ScNiF6 (space group R-3, no. 148), at 1.5 GPa
functional: r2SCAN+rVV10
net magnetization: 0.38 μ_B/atom

ZrTaSi2 (space group Pmc21, no. 26)
functional: hybrid DFT (HSE06)
density of states within about 0.4 eV of the Fermi energy: 0.370 states/eV per atom
Γ-point frequency of the computational cell's topmost phonon branch: 439.6 cm⁻¹

KSrP (space group F-43m, no. 216)
functional: RPA@r2SCAN
enthalpy of formation: -0.80 eV atom⁻¹

Mg2Cd2HgTe5 (space group R3m, no. 160), at 1.5 GPa
functional: PET-MAD-S 1.6 (machine-learned potential)
lowest ω_opt(Γ) (< 0 if imaginary): 17.33 cm⁻¹

MnFeSn2 (space group Fm-3m, no. 225)
functional: PET-OMat-S (machine-learned potential)
polycrystalline longitudinal sound velocity: 4.005 km s⁻¹
vt (polycrystal): 1.800 km s⁻¹
ΘD (elastic): 242.5 K

IrSnSe4 (space group C2/m, no. 12), biaxially strained by -0.8% in the (100) plane
functional: rVV10
V/N: 24.1 Å3/atom

AlB5N6 (space group P3m1, no. 156), (0001)-plane biaxial strain: +2.25%, cell clamped out of plane
functional: DFT-PBEsol
E(ε) − E(0): 16.93 meV per atom
⟨σ∥⟩ (tension positive): 17.55 GPa

BaCaCu4Si4 (space group Cmmm, no. 65), at the lattice parameters of BaCaAu4Si4
functional: hybrid DFT (HSE06)
lowest ω_opt(Γ) (< 0 if imaginary): 42.36 cm⁻¹

ferruccite (NaBF4) (space group Cmcm, no. 63), at 4.5 GPa
functional: r2SCAN+D4
V/N: 10.3 Å3/atom
measured: NaBF4 (Cmcm) at ambient pressure: volume 12.11 Å³/atom (diffraction)

BaTa2O6 (space group P-31m, no. 162), biaxially strained by +1.5% in the (11-20) plane
functional: DFT-PBEsol
total (electronic + ionic) dielectric constant: 17.5
measured: BaTa2O6 (phase not stated): static permittivity 22 (film, sputtered)

Au2CdSnTe4 (space group I-42m, no. 121)
functional: DFT (r2SCAN)
volumetric mass density: 7.082 g/cm³
mean nearest-neighbor separation: 2.759 angstrom
a-axis length: 6.453 angstrom
unit-cell parameter c: 12.79 angstrom
average distance from the Sn site to its 4 nearest neighbors: 2.820 angstrom

Hf5ZrRh4Cu2 (space group I4/mmm, no. 139)
functional: PET-MAD-S 1.6 (machine-learned potential)
vt (polycrystal): 1.544 km s⁻¹
ΘD (elastic): 201.7 K

BaBe2PAs (space group I4mm, no. 107)
functional: DFT (r2SCAN)
V/N: 19.0 Å3/atom

Cs2AgRhF6 (space group Fm-3m, no. 225)
functional: DFT-PBEsol
remark: doubtful
mean high-frequency relative permittivity: 3.583
mean long-wavelength refractive index: 1.893

Ba2MgCdZn2Se6 (space group C2/m), +0.8% biaxial strain in the (010) plane
functional: DFT (r2SCAN)
remark: without LO-TO splitting
top zone-centre optical mode: 239 cm⁻¹

Sn3ZnSSe3 (space group R3m, no. 160)
functional: DFT-PBEsol
V/N: 24.0 Å3/atom